Calculated properties

Formula & Symmetry & System & experiment & Theory & Remark & Result \\
\hline
Pb2CdS3 & Immm & - & - & optB88-vdW & - & lowest optical phonon at the zone centre (negative if imaginary) -43.05 cm⁻¹ \\
Mg2C & Fm-3m & +0.75% biaxial strain in the (110) plane & - & GGA-PBEsol & - & lowest optical phonon at the zone centre (negative if imaginary) 365.4 cm⁻¹; mean electronic relative permittivity 8.917; long-wavelength refractive index (mean over directions) 2.986 \\
orthorhombic ordered W$_{0.5}$Mo$_{0.5}$PtAl$_{2}$ & Pmmm, no. 47 & - & - & r²SCAN & - & density of states within about 0.2 eV of the Fermi level 0.590 states/eV per atom \\
galena (lead sulphide) & Fm$\bar{3}$m, no. 225 & [110]–[001] shear strain: +1.5% & unstrained PbS (Fm-3m): highest zone-centre phonon 65 cm⁻¹ (at 300 K) & r2SCAN+rVV10 & without LO-TO splitting & highest zone-center phonon 67 cm-1 \\
trigonal Pb$_{2}$H$_{2}$O$_{2}$ClBr & P3m1, no. 156 & - & - & HSE & - & volume 19.8 Å³/atom \\
trigonal LiCsTeCl$_{6}$ & P312, no. 149 & pressure: 4 GPa & - & DFT-LDA & - & calculated smallest direct gap 2.208 eV \\
monoclinic K$_{3}$Br$_{2}$ClF$_{6}$ & C2/m, no. 12 & - & - & DFT-LDA & - & calculated band gap 2.50 eV \\
monoclinic InLaNa₂Te₄ & P2/m & - & - & MVS & - & hole mass (harmonic mean over directions) 0.478 m_e \\
tetragonal ordered Hg$_{0.5}$Zn$_{0.5}$Te & I$\bar{4}$2d, no. 122 & pressure: 3 GPa & - & r²SCAN & - & lowest optical phonon at the zone centre (negative if imaginary) 21.26 cm⁻¹ \\
hexagonal titanium disulphide (TiS$_{2}$) & P6$_{3}$mc, no. 186 & - & TiS2 (CdI2 type, P-3m1): band gap 0.3 eV (single crystal) & optB88-vdW & - & calculated band gap 0.00 eV \\
orthorhombic ordered Ba$_{0.75}$Sr$_{0.25}$ & Cmmm, no. 65 & - & - & PET-OMat-S (machine-learned potential) & - & volume 61.5 Å³/atom \\
orthorhombic RuTa$_{5}$ & Cmmm, no. 65 & [100] axis strained uniaxially by +3% & - & PET-OMat-S (machine-learned potential) & - & lowest optical phonon at the zone centre (negative if imaginary) 98.55 cm⁻¹ \\